{"compound": "HfPt2Au", "space_group": "P4/mmm", "method": "PBEsol", "lowest zone-centre optic mode frequency (negative when imaginary) [cm^-1]": 97.55}
{"compound": "SrCaBi₆", "space_group": "P4/mmm", "system": "Bi(Ca)×, 32-atom supercell, referenced to the pure elements", "method": "MACE-MPA-0 (machine-learned potential)", "formation energy [eV]": 2.38}
{"compound": "Sn5S8Se2", "space_group": "P-3m1", "system": "As substituting for S (site 3 of 4), 1 in 24", "method": "HSE06+D3(BJ)", "computed largest eigenvalue gap in the neighborhood of the Fermi level [eV]": 0.653, "computed gap between the highest occupied and lowest unoccupied levels [eV]": 0.653, "total magnetic moment per cell [Bohr magnetons]": 1, "highest spin moment of any atom [Bohr magnetons]": 0.378, "experimental value": "undoped SnS1.6Se0.4 (alloy, P-3m1): band gap 1.9 eV (300 K, piezoreflectance)"}
{"compound": "Ca₂GaSi", "space_group": "Amm2", "method": "r²SCAN", "volume per atom [Å³ per atom]": 25.0}
{"compound": "Nb₅Si₂P", "space_group": "Fmmm", "system": "Ge(Si), 1/8 substitution", "method": "AM05", "density of states N(E) averaged over approximately E_F ± 0.4 eV [states/eV per atom]": 0.527}
{"compound": "Cs₂Sr₂AsBi", "space_group": "P4mm", "system": "Sn(Bi), 1/4 substitution", "method": "MS0", "remark": "doubtful: it includes the strain energy of another functional's geometry", "ΔE_sub [eV]": 1.58}
{"compound": "Ti₂RuNiGe₂(100) surface", "space_group": "Pmn2₁", "system": "3.8 Å thick film", "method": "r²SCAN", "work function [eV]": 4.57}
{"compound": "Sc₃Cu₆Ga₅", "space_group": "C2/m", "system": "Scᵢ×, 28-atom host supercell", "method": "PBEsol", "density of states N(E) averaged over approximately E_F ± 0.4 eV [states/eV per atom]": 0.454}